Calculated properties

rhombohedral Ba3Mn2O8 [R-3m], +1.5% uniaxial strain along [0001] by RPBE -> computed electronic band gap 1.21 eV
tetragonal Mn2HgPb [P4/mmm] by DFT-PBE (remark: not the ground state) -> enthalpy of formation 0.43 eV per atom
Sn2Ge5Pb [P3m1] by DFT-PBEsol -> cell volume per atom 27.8 Å³/atom
orthorhombic BaTiO3 [Amm2] by PET-MAD-S 1.6 (machine-learned potential) -> cell volume per atom 13.0 Å³/atom [measured: volume 12.87 Å³/atom (diffraction)]
monoclinic Co2Ni [Cm] by DFT (LDA) -> computed electronic band gap 0.00 eV
orthorhombic TiNiSi [Pnma], +3% biaxial strain in the (001) plane by AM05 -> DOS within ~0.4 eV of EF 0.597 states/eV per atom, E_strain 23.66 meV per atom, average of the two in-plane principal stresses (tension taken as positive) 9.087 GPa
Na2CoFeF7 [Imma] by PBE+U -> enthalpy of formation -2.74 eV per atom
2H-CrSe2, +2% biaxial strain in the (0001) plane by rVV10 -> cell volume per atom 20.0 Å³/atom
rhombohedral ScF3 [R-3c], on the lattice of InF3 by DFT-PBE -> minimum optical phonon frequency ω_min at the Γ point (imaginary modes negative) 62.33 cm⁻¹, average high-frequency dielectric constant 2.275, directionally averaged long-wavelength refractive index 1.508, signed birefringence (nε − nω) 0.029 [measured: unstrained ScF3 (Pm-3m): refractive index 1.401 (at 589 nm, only one index listed)]
monoclinic Sn3SiO8 [C2/m] by DFT-PBE -> cell volume per atom 11.3 Å³/atom
rhombohedral TiBiFe2O6 [R3], -2.4% uniaxial strain along [0001] by DFT-PBE -> magnetic moment per atom 0.00 μB/atom
orthorhombic GaAlNAs [Pmm2] by DFT (r2SCAN) -> cell parameter a 3.539 Å, cell length b 3.619 Å, lattice parameter c 5.010 Å, ρ 4.804 g/cm³, mean nearest-neighbour distance 2.097 Å, shortest As nearest-neighbour distance 2.349 Å
trigonal LaAlO3 [P3m1] by DFT-PBEsol -> enthalpy of formation -2.79 eV per atom [measured: LaAlO3 (perovskite, R-3c): formation enthalpy -1801.6 kJ/mol (298 K)]
orthorhombic Zr2SiGe [Pmn21], -3% biaxial strain in the (001) plane by DFT (r2SCAN) -> DOS within ~0.2 eV of EF 0.244 states/eV per atom
PbO2, ultrathin sheet by HSE06@PBE -> computed smallest direct gap 2.488 eV
monoclinic Ag2H2OSe [Pm] by mBJ -> directional harmonic mean hole mass ⟨1/mh*⟩⁻¹ 0.684 m₀
rhombohedral In5P3As2 [R3m], at 1.5 GPa by r²SCAN+rVV10 -> computed electronic band gap 0.72 eV [measured: In5P3As2 (alloy, F-43m): band gap 0.93 eV (film, 4 K, photoluminescence)]
tetragonal MgSn3O4 [P4mm] by vdW-DF-cx (remark: doubtful: it includes the strain energy of another functional's geometry) -> enthalpy of formation -1.68 eV per atom
Li2ZnCdP2 [P-4m2] by HSE06@PBE -> computed electronic band gap 1.73 eV
HfSnSiGeTe8, ultrathin sheet by DFT (r2SCAN) -> computed electronic band gap 0.18 eV
ZrTiVN3 [P-3m1], P-3m1 order with 33% unlike pairs by PET-OMAD-S (machine-learned potential) -> enthalpy of formation -1.65 eV per atom
PtS2, ultrathin sheet by DFT-PBEsol -> VBM depth below vacuum 6.33 eV
HfZr3N4 [P-6m2], -2.25% biaxial strain in the (0001) plane, other dimensions held by PET-OMat-S (machine-learned potential) -> E_strain 23.40 meV per atom, average of the two in-plane principal stresses (tension taken as positive) -14.48 GPa
hexagonal WN [P63mc] by revPBE -> DOS within ~0.4 eV of EF 0.388 states/eV per atom
demicheleite-(Cl) (BiSCl) [Pnma], +1.5% biaxial strain in the (001) plane by DFT (LDA) -> cell volume per atom 23.8 Å³/atom [measured: unstrained BiSCl (Pnma): volume 25.33 Å³/atom (diffraction)]
rhombohedral In4AlP5 [R3m] by GFN1-xTB (tight binding) -> bulk modulus B 68 GPa
ZnGeO3 [C2/m] by DFT-PBEsol -> ρ 5.888 g/cm³, mean nearest-neighbour distance 1.885 Å, cell parameter a 11.57 Å, cell length b 2.974 Å, lattice parameter c 6.276 Å, lattice parameter β (conventional cell) 103.6 deg
hexagonal W2MoN3 [P-6m2] by DFT (r2SCAN) -> DOS within ~0.2 eV of EF 0.540 states/eV per atom
VSe2, sheet by WC -> spin polarization near the Fermi level -11.90 %
tetragonal K3NiF5 [P4/mbm] by PBE+U -> maximum local spin moment 1.780 Bohr magnetons
Ca2ZrTiO6 [P4/mmm], on the lattice of Sr2ZrTiO6 by rigid-ion Morse (force field) -> elastic tensor component C44 78.83 GPa
tetragonal YSc2InN4 [I-4m2], -2% uniaxial strain along [001] by MACE-MPA-0 (machine-learned potential) -> cell volume per atom 12.6 Å³/atom